We ran PET-OMAD-S (machine-learned potential) on ordered InAs0.8Sb0.2 in I-4m2 and found that its mean atomic volume is 29 A^3/atom. We ran vdW-DF2 on ScGa4AlSb6 in P3m1 and found that its mean atomic volume is 34 A^3/atom. We ran r²SCAN+D4 on spinel Mg2SiO4 (+1% biaxial strain in the (110) plane) and found that its mean atomic volume is 9 A^3/atom. Measurements on unstrained Mg2SiO4 (Fd-3m) find a volume of 9.36 Å³/atom (diffraction). We ran DFT-PBEsol on Rb4H2O2BrCl in Pm and found that its mean atomic volume is 25 A^3/atom. When BiSI in P3m1 is calculated with rVV10, the mean atomic volume is 33 A^3/atom. Measurements on BiSI (Pnma) find a volume of 29.62 Å³/atom (diffraction). When spinel ZnGa2O4 (-1% uniaxial strain along [111]) is calculated with PET-OMat-S (machine-learned potential), the mean atomic volume is 11 A^3/atom. We ran DFT-r2SCAN on Ga2GeSe in I-42d (at 4 GPa) and found that its mean atomic volume is 22 A^3/atom. We ran r²SCAN+SOC on La2Ge2S in R-3m and found that its mean atomic volume is 25 A^3/atom. We ran HISS on MgCd2HgTe4 in P-42m and found that its mean atomic volume is 34 A^3/atom. We ran DFT-PBEsol on Pb4S3Te in C2/m and found that its mean atomic volume is 27 A^3/atom. We ran DFT-r2SCAN on SrCaRu2Ge2 in P4mm and found that its mean atomic volume is 22 A^3/atom. We ran DFT-PBEsol on CaAu3Al2 in P6/mmm and found that its mean atomic volume is 19 A^3/atom.